{"formula": "Ta3Nb3AsP5", "sg": "Cm", "xc": "DFT (PBEsol)", "shortest center-to-vertex distance in the Nb coordination polyhedron [angstrom]": 2.497, "first-shell Nb bond distance (max.) [angstrom]": 2.583}
{"formula": "HgMgS2", "sg": "P3m1", "xc": "DFT-LDA", "remark": "without LO-TO splitting", "highest optical phonon frequency at Γ [cm-1]": 340}
{"formula": "GaAlN2", "sg": "R3m", "case": "R3m order with 25% unlike pairs", "xc": "r2SCAN meta-GGA", "calculated density [g/cm³]": 4.750, "average nearest-neighbour interatomic distance [angstrom]": 1.907, "unit-cell edge length a [angstrom]": 3.135, "unit cell dimension c [angstrom]": 61.46}
{"formula": "GeSb2Se2Te2", "case": "2D sheet", "xc": "DFT (PBE)", "remark": "doubtful", "valence band maximum below the vacuum level [eV]": 5.08}
{"formula": "yttrium tantalate", "sg": "Cmmm, orthorhombic", "xc": "DFT (PBE)", "Voigt–Reuss–Hill shear modulus [GPa]": 78.53, "Young's modulus (Voigt–Reuss–Hill average) [GPa]": 204.4, "ν (Hill average)": 0.302, "longitudinal sound speed in the polycrystalline material [km/s]": 6.364, "shear sound speed (polycrystalline) [km/s]": 3.391, "expt.": "YTaO4 (P2/c): Young's modulus 182 GPa (film, nanoindentation)"}
{"formula": "TaNb3N4", "sg": "Imm2, orthorhombic", "case": "-2.4% biaxial strain in the (001) plane", "xc": "MACE-MPA-0 (machine-learned potential)", "strain energy [meV/atom]": 26.39, "mean biaxial stress (tension positive) [GPa]": -16.57}
{"formula": "BaSrZrTiO6", "sg": "P42/m", "xc": "B3LYP", "computed Eg [eV]": 4.28}
{"formula": "GaB3N2P2", "sg": "Pmm2", "case": "at 2 GPa", "xc": "optB86b-vdW", "reciprocal of the direction-averaged inverse hole effective mass [mₑ]": 0.384}